Simulation summary

AuO2Sc (space group P6_3/mmc, no. 194), biaxially strained by +3% in the (0001) plane
functional: revPBE
volume: 15.1 Å³/atom

double perovskite caesium silver indium bromide (space group Fm-3m, no. 225), at 1.5 GPa
functional: PBE
volume: 33.7 Å³/atom

MoPt2-type Pt2V (space group Immm, no. 71), biaxially strained by +1.2% in the (100) plane
functional: PET-OMat-S (machine-learned potential)
volume: 14.9 Å³/atom
measured: unstrained Pt2V (Immm): volume 14.39 Å³/atom (diffraction)

Br4Na2Zn (space group Pnma, no. 62), biaxially strained by -2.25% in the (001) plane
functional: r2SCAN
volume: 28.6 Å³/atom
measured: unstrained Br4Na2Zn (Pnma): volume 29.81 Å³/atom (diffraction)

tantalum monophosphide (space group P-6m2, no. 187), at 10 GPa
functional: r2SCAN+rVV10
volume: 15.1 Å³/atom

corundum-type dititanium trioxide (space group R-3c, no. 167)
functional: BLYP
volume: 10.9 Å³/atom
measured: volume 10.44 Å³/atom (diffraction)

rock-salt CaTe (space group Fm-3m), +2% uniaxial strain along [001]
functional: PET-MAD-S 1.6 (machine-learned potential)
volume: 33.0 Å³/atom
measured: unstrained CaTe (Fm-3m): volume 31.93 Å³/atom (diffraction)

BaBiCaO6Y (space group F-43m, no. 216)
functional: MACE-MPA-0 (machine-learned potential)
volume: 16.1 Å³/atom